DFT results

compound & space group & system & method & remark & result & experiment \\
\hline
Pb$_4$As$_2$O & I4/mmm & - & PBE & doubtful: it includes the strain energy of another functional's geometry & energy of formation -0.15 eV/atom & - \\
Bi$_3$Al$_2$Ga & P3m1 & - & PBEsol & - & shear modulus (Hill average) 21.89 GPa; Young's modulus (Hill average) 56.13 GPa; elastic constant C11 76.19 GPa; elastic constant C12 27.94 GPa; elastic constant C13 24.40 GPa; elastic constant C33 80.17 GPa & - \\
ordered K$_{0.5}$Li$_{0.5}$Br$_{0.5}$I$_{0.5}$ & R3m & at a pressure of 1.5 GPa & PBE & doubtful & hole mass (harmonic mean over directions) 0.891 m_e & - \\
ordered BaZr$_{0.5}$Ti$_{0.5}$O$_3$ & Amm2 & ε_[100] = -1%, uniaxial & LDA+U & - & mean electron mass 0.67 m_e & - \\
2H-AlCuO$_2$ & - & - & MACE-MPA-0 (machine-learned potential) & without LO-TO splitting & top optical phonon 757 cm-1 & AlCuO2 (delafossite, R-3m): highest zone-centre phonon = 767 cm⁻¹ (powder, Raman spectroscopy) \\
CoMnOS & Cm & ε_[010] = -2%, uniaxial & PBE & - & largest spin moment on one atom 4.042 μB; energy relative to the unstrained cell 1.544 meV/atom; uniaxial stress, positive in tension -1.607 GPa & - \\
alpha-Fe & - & - & PBEsol & - & bulk modulus 228 GPa & bulk modulus = 160 GPa (approximate) \\
SnCdNa$_2$Te$_4$ & I$\bar{4}$2m & - & PBEsol & doubtful: the gap is so narrow that the bands may be inverted & hole mass (harmonic mean over directions) 0.472 m_e & - \\